Computed values

We ran PET-OMat-S (machine-learned potential) on Cu₂InGaO₄ (space group Pmma) and found that its Voigt–Reuss–Hill shear modulus is 42.79 GPa, its modulus of elasticity (Hill average) is 115.6 GPa, its Voigt-Reuss-Hill Poisson ratio ν_VRH is 0.351, its isotropic aggregate V_P is 5.534 km/s, its transverse acoustic velocity v_T in polycrystalline form is 2.650 km/s and its Debye temperature derived from elastic moduli is 379.3 K.
We ran PBEsol on In₆Sb₂Se₃S (space group Amm2) and found that its mean atomic volume is 25 A^3/atom.
We ran PBEsol+D3 on AlB2N3 (space group Imm2) (at 6 GPa) and found that its calculated minimum direct band gap is 3.193 eV.
When Rh is calculated with PBEsol, the Voigt-Reuss-Hill Poisson ratio ν_VRH is 0.248, the isotropic aggregate V_P is 6.514 km/s, the transverse acoustic velocity v_T in polycrystalline form is 3.771 km/s and the Debye temperature derived from elastic moduli is 523.4 K. Measurements on it find a Poisson's ratio of 0.26 (fcc, 298 K, annealed), a longitudinal speed of sound of 6190 m/s, a transverse speed of sound of 3.64 km/s (polycrystal) and a Debye temperature of 480 K (low-temperature value).
We ran HSE06+D3(BJ) on 1T-NbTe₂ and found that its lowest zone-centre optic mode frequency (negative when imaginary) is 122.4 cm-1.
When PtNiCuAl₃ (space group P4mm) is calculated with MACE-MPA-0 (machine-learned potential), the Voigt–Reuss–Hill shear modulus is 43.67 GPa, the modulus of elasticity (Hill average) is 120.4 GPa, the C11 is 190.7 GPa, the C12 is 149.1 GPa, the C13 is 157.9 GPa and the C33 is 179.4 GPa.
When Sc4GaAs5 (space group Imm2) is calculated with r²SCAN, the mean atomic volume is 27 A^3/atom.
We ran BEEF-vdW on CdHf3N4 (space group Pm-3m) and found that its bulk modulus is 233 GPa.
When orthorhombic WSnO₄ (+1.5% equibiaxial strain in (100)) is calculated with HSE06 (remark: doubtful: two programs disagree under PBEsol), the calculated bandgap energy is 2.5 eV. When unstrained WSnO4 (α, Pnna) is measured, the band gap is 1.7 eV (approximate).
When Li3PTe4 (space group P-43m) is calculated with r²SCAN, the electron effective mass m* is 0.71 m₀.
When GeSiO₄ (space group I4₁md) (ε_[110] = -1%, uniaxial) is calculated with PBEsol, the calculated bandgap energy is 3.1 eV.
When Hg₂Zn₂Se₃Te (space group P4̄m2) is calculated with Stillinger-Weber (force field) (remark: without LO-TO splitting), the highest Γ-point phonon frequency is 319 cm-1.
When L21 ScCu₂In (-1% equibiaxial strain in (001)) is calculated with LDA, the mean atomic volume is 15 A^3/atom. When unstrained ScCu2In (Fm-3m) is measured, the volume is 16.09 Å³/atom (diffraction).
When MgCd2Te3 (space group P3m1) is calculated with PET-OMAD-S (machine-learned potential), the isotropic average of the lattice thermal conductivity tensor at 300 K is 4.889 W/m-K, the lattice contribution to the thermal conductivity normal to the c axis at 300 K is 5.201 W/m-K, the c-axis lattice thermal conductivity at 300 K is 4.266 W/m-K and the average lattice thermal conductivity of the isotopically pure crystal at 300 K is 4.981 W/m-K.
When Pb₇SnTe₈ (space group Fm3̄m) is calculated with PBEsol, the calculated bandgap energy is 0.3 eV.
We ran PBEsol on YRh₃P (space group I4mm) and found that its lowest zone-centre optic mode frequency (negative when imaginary) is 118.1 cm-1, its basal-plane resistivity due to electron-phonon scattering at 300 K is 26.19 μΩ-cm, its c-axis resistivity due to electron-phonon scattering at 300 K is 25.21 μΩ-cm, its e-ph coupling constant is 0.275 and its electronic mean free path ℓ at 300 K is 7.041 nm.
When InGa₅Sb₆ (space group P3m1) (-3% equibiaxial strain in (101̄0)) is calculated with PBEsol, the calculated bandgap energy is 0.0 eV.
When Hf₄PtRh (space group P4/mmm) is calculated with PBEsol+SOC, the DOS within ~0.2 eV of E_F is 0.700 states/eV per atom.
When KInS (space group P2₁/m) is calculated with mBEEF, the ΔE_f is -0.8 eV/atom.
When Pd2PtSn (space group P4/mmm) is calculated with HISS, the mean atomic volume is 16 A^3/atom.
When TiPdCu₂ (space group Pmmn) is calculated with SCAN, the DOS within ~0.2 eV of E_F is 0.579 states/eV per atom.
We ran r²SCAN on Sr₃Ag₂Zn₂P₄ (space group P3̄m1) and found that its ΔE_f is -0.8 eV/atom.
When LaRuCo₂ (space group C2/m) is calculated with HSE12, the calculated bandgap energy is 0.0 eV.
We ran PBEsol on Tl₃Cd₂Cl₇ (space group I4/mmm) and found that its mean atomic volume is 28 A^3/atom.